Computed values

Compound & Symmetry & Functional & Remark & ΔH$_f$ [eV atom⁻¹] & experimental value \\
\hline
SrMg$_2$Ag$_4$ & I4/mmm, no. 139 & HSE06 & - & -0.23 & - \\
MgCd3S2Se2 & R-3m & r2SCAN & - & -0.91 & - \\
mercury gallium selenide & P-42m, no. 111 & revTPSS & - & -0.47 & - \\
TiVMoRu & F-43m, no. 216 & LDA & - & -0.37 & - \\
CsSrIrH$_6$ & F-43m, no. 216 & rev-vdW-DF2 & - & -0.44 & - \\
YScIn2N4 & I4/mmm & PET-OMat-S+D3(BJ) (machine-learned potential) & - & -0.90 & - \\
CuIn & P6/mmm, no. 191 & r2SCAN & - & -0.05 & - \\
Ba2CaWO6 & I4/m & r2SCAN & - & -3.10 & - \\
Re$_3$SnGe$_2$ & P6/mmm, no. 191 & PBEsol & - & 0.36 & - \\
KBa$_2$TlI$_6$ & R3, no. 146 & PBEsol & - & -1.64 & - \\
Hf$_3$NbGa$_2$N$_2$ & P3m1, no. 156 & r2SCAN+SOC & - & -1.10 & - \\
SrScAgTe$_3$ & Cmcm, no. 63 & PBEsol & - & -1.10 & - \\
SnB2TiSe6 & R-3 & SevenNet-l3i5 (machine-learned potential) & - & -0.35 & - \\
Ga$_3$PAs$_2$ & P6$_3$mc, no. 186 & PET-MAD-S 1.6 (machine-learned potential) & - & -0.45 & - \\
SrSbO2Cl & Cmcm & LDA & doubtful: it includes the strain energy of another functional's geometry & -2.42 & - \\
Au$_2$HgSiSe$_2$Te$_2$ & Fmm2, no. 42 & r2SCAN+rVV10 & doubtful: it includes the strain energy of another functional's geometry & -0.08 & - \\
MgZnGaAl$_2$ & I4mm, no. 107 & r2SCAN-L & doubtful: it includes the strain energy of another functional's geometry & -0.04 & - \\
W$_3$VC$_4$ & Cmm2, no. 35 & HSE06 & - & -0.18 & - \\
CaAgZn2 & R3m & HSE06 & - & -0.19 & - \\
CsRbCa2Sb2 & P4mm & MACE-MPA-0 (machine-learned potential) & - & -0.82 & - \\
CuInSn & R-3m, no. 166 & HSE06 & - & -0.02 & - \\
Na$_2$Ni$_2$PdSe$_4$ & C2/m, no. 12 & r2SCAN+rVV10 & - & -0.62 & - \\
V$_6$WSn & Pm-3, no. 200 & GAM & - & -0.05 & - \\
copper indium telluride & Pmn2$_1$, no. 31 & rev-vdW-DF2 & doubtful: it includes the strain energy of another functional's geometry & -0.16 & CuInTe2 (I-42d): formation enthalpy = -107.1 kJ/mol \\
dititanium nitride & P-3m1, no. 164 & SCAN & doubtful: it includes the strain energy of another functional's geometry & -1.47 & Ti2N (P42/mnm): formation enthalpy = -397.4 kJ/mol (handbook value quoted as experimental) \\
Sr$_4$N$_2$HBr & R-3m, no. 166 & PET-OMAD-S+D3(BJ) (machine-learned potential) & - & -1.20 & - \\
Hg$_5$SSe$_3$Te & R3m, no. 160 & r2SCAN & - & -0.22 & - \\
Y$_6$In$_3$PN$_2$ & C2/m, no. 12 & HSE06 & - & -1.13 & - \\
Ba$_2$MgCu & R3m, no. 160 & PBEsol & - & 0.03 & - \\
RhCuAg$_4$ & Pmmm, no. 47 & r2SCAN & - & 0.17 & - \\
lanthanum copper oxytelluride & P4/nmm, no. 129 & LAK & doubtful: it includes the strain energy of another functional's geometry & -2.10 & - \\
LiPdP & F-43m, no. 216 & vdW-DF-cx & - & -0.44 & - \\